With HSE12s, we obtain for ScU3Cu8Si8 (space group I4mm) ((001) plane strained biaxially by +4.5%) a near-Fermi-level density of states (DOS, window half-width ≈ 0.4 eV) of 0.253 states/eV per atom, a spin polarization around the Fermi energy of 9.13 % and a maximum local spin moment of 2.003 Bohr magnetons. With r²SCAN, we obtain for Pd5Ag2As (space group I4/mmm) (-2.25% biaxial strain in the (110) plane, other dimensions held) a mean NN distance of 2.664 Å, a shortest As–X distance (X in the first shell) of 2.629 Å and a d_max from As to its first coordination shell of 2.977 Å. With HSE06, we obtain for Ti4PdPtNi2Si4 (space group Pm) (in the unit cell of Hf4PdPtNi2Si4) a calculated smallest direct gap of 0.981 eV and a mh* (harmonic average over directions) of 0.912 m_0. Measurements on CrB (MoB type (low-temperature modification), I41/amd) at ambient pressure find a = 2.94, c = 15.72 Å. Measurements on CrB (tetragonal, I41/amd) at ambient pressure find a density of 6.14 g/cm³. Calculations on tetragonal CrB (space group I41/amd) (at 10 GPa) with r²SCAN yield an a-axis length of 2.874 Å, a c lattice constant of 15.46 Å, a density of 6.532 g cm⁻³, a mean NN distance of 1.941 Å, a shortest Cr–X distance (X in the first shell) of 2.125 Å and a d_max from Cr to its first coordination shell of 2.232 Å. Calculations on CrCl6 (space group P-31m) (in the unit cell of MoCl6) with mTASK yield a net magnetization of 0.00 Bohr magnetons per atom. Calculations on RbCrSe2 (space group C2/c) with PBEsol yield a maximum local spin moment of 1.536 Bohr magnetons. With r²SCAN, we obtain for Si2C3 (space group C2/m) (-1% uniaxial strain along [100]) a mh* (harmonic average over directions) of 0.396 m_0, an elastic strain energy of 1.302 meV per atom and an axial stress under uniaxial loading (tensile positive) of -4.132 GPa. With MS-PBEl, we obtain for La9Co2NiBi3 (space group P-3m1) (remark: doubtful: the cells may differ in a second way, such as a distortion that only some of them made, so their differences needn't come from the stated change) a near-Fermi-level density of states (DOS, window half-width ≈ 0.4 eV) of 0.940 states/eV per atom. Experimentally, unstrained As2O3 (P21/c) has a volume of 15.41 Å³/atom (diffraction). With HSE06+D3, we obtain for As2O3 (space group R3m) (-3% uniaxial deformation along [1-100]) a volume of 18.3 A^3/atom. Calculations on MgCoPt2B (space group P4/mmm) (in the unit cell of MgCoNi2B) with PBEsol yield a net magnetization of 0.00 Bohr magnetons per atom. With HSE06+D3(BJ), we obtain for ZrTiSe4 (space group P2/m) ((001) plane strained biaxially by -1%) a calculated bandgap of 0.00 eV. Calculations on MnFePtNi5 (space group Amm2) (+3% uniaxial deformation along [100]) with SCAN+rVV10 yield a net magnetization of 1.36 Bohr magnetons per atom.